Simulation summary

orthorhombic tristrontium diarsenide (Sr3As2) (Immm, no. 71), (0 1 0) facet, 11.9 Å thick; r²SCAN; IP 3.1 eV
orthorhombic barium silicide, Ti atom occupying a Si lattice site (Ti_Si) (site 2 of 3), 1-in-16 replacement; r²SCAN; calculated HOMO-LUMO energy gap ΔEHL 0.000 eV
rhombohedral LaCuO3 (R-3c, no. 167), Cl atom occupying a Cu lattice site (Cl_Cu), 1-in-8 replacement; MACE-MPA-0 (machine-learned potential); substitution energy 4.0 eV
B3 beryllium telluride; M06-SX; calculated largest gap near EF 2.857 eV; calculated HOMO-LUMO energy gap ΔEHL 2.857 eV [measured: band gap = 2.8 eV]
tetragonal La2AsSe (P4/mmm, no. 123), (1 1 0) facet, 15.2 Å thick; HISS; calculated bandgap energy 0.0 eV
Ga4Te2SeS, neutral vacant Ga site (Va_Ga) (site 6 of 8) in a sheet, 32-atom supercell; r²SCAN; thickness between the outermost atoms 5.483 Å; mean outward NN displacement Δr around the defect -0.203 Å; largest displacement of a host atom 1.237 Å
cubic HfMn4In (F-43m, no. 216), Ti atom occupying a Hf lattice site (Ti_Hf), 1-in-4 replacement; r²SCAN (remark: doubtful); lattice parameter along the a axis 7.405 Å; average distance from the dopant site to its 16 nearest neighbors 3.090 Å; volume change per atom -0.411 %
Rh3Ga, (111)-cut slab, ≈13 Å thick, Ga → Pt substitution at the outermost Ga sites; r²SCAN; work function Φ 5.3 eV
tetragonal ScCu2O4 (I41/a, no. 88), neutral H interstitial (H_i), 28-atom supercell; PBEsol+DMFT; maximum long-time d-shell magnetic moment in the paramagnetic phase 0.719 μ_B; largest unscreened (instantaneous) d-shell local moment 0.920 μ_B
hexagonal Y3NiAl3Ge2 (P-62m, no. 189), (10-10) facet, 6.0 Å thick; PBEsol+DMFT; maximum long-time d-shell magnetic moment in the paramagnetic phase 0.048 μ_B; largest unscreened (instantaneous) d-shell local moment 0.999 μ_B; mass enhancement m*/m 1.038
monoclinic Cs2Cd2SnTe4 (C2/m, no. 12), (0 1 0) facet, 7.0 Å thick; HSE06; calculated bandgap energy 1.4 eV
orthorhombic strontium selenite (SrSeO3) (Pnma, no. 62), (1 0 0) facet, 18.7 Å thick; HSE06; CBM depth below vacuum 1.2 eV
rhombohedral Sc2CS (R-3m, no. 166); r²SCAN; electronic density of states near the Fermi level (within about 0.4 eV) 0.051 states/eV per atom
Ni2In3Sn (Pn-3m); PBEsol; G_VRH 44.76 GPa; E_VRH 116.1 GPa; highest zone-center phonon frequency of the computed cell 199.4 cm-1; ν_VRH 0.297; vL (polycrystal) 4.308 km/s; shear sound speed (polycrystalline) 2.315 km/s
monoclinic Pt3SeS5 (Cm, no. 8), nanosheet, 2-layer slab; N12-SX; calculated smallest direct gap 2.018 eV
L21 TiCo2Si; r²SCAN; net magnetization 0.5 μB/atom [measured: saturation moment per atom = 0.49 μB (L2_1 Heusler, 5 K, SQUID magnetometry)]
NaAgN2O4 (Fdd2), (100) surface, 3.8 Å film; HSE06; IP 6.7 eV
rhombohedral CsRbInBiI6 (R3, no. 146); LDA; CBM effective mass 0.16 m0
cubic silver astatide (AgAt) (F-43m, no. 216), (1 1 0) facet, 9.4 Å thick; PBEsol; surface energy γ 0.1 J m⁻²
monoclinic Pd6Au5Ag (P2/m, no. 10), (0 0 1) facet, 6.9 Å thick; PBEsol; electronic density of states near the Fermi level (within about 0.2 eV) 0.871 states/eV per atom
trigonal ScPdP (P31m, no. 157), neutral vacant P site (Va_P) (next to 6 Pd and 3 Sc), relative to the pure elements, supercell of 27 atoms; SevenNet-0 (machine-learned potential); formation enthalpy 1.7 eV
Mo2SSe2Te (Cm), sheet, 1 layer; r2SCAN+D3(BJ) (remark: doubtful); directionally averaged hole effective mass (harmonic mean) 0.701 m0
D022 vanadium trialuminide (I4/mmm, no. 139), Ga atom occupying an Al lattice site (Ga_Al) (site 1 of 2), 1-in-27 replacement; r²SCAN; lattice parameter along the a axis 3.742 Å; cell length c 8.247 Å; average distance from the dopant site to its 12 nearest neighbors 2.739 Å; volume change per atom -0.015 %
hexagonal SiGe (P-6m2, no. 187); r²SCAN; lattice parameter along the a axis 3.904 Å; cell length c 19.36 Å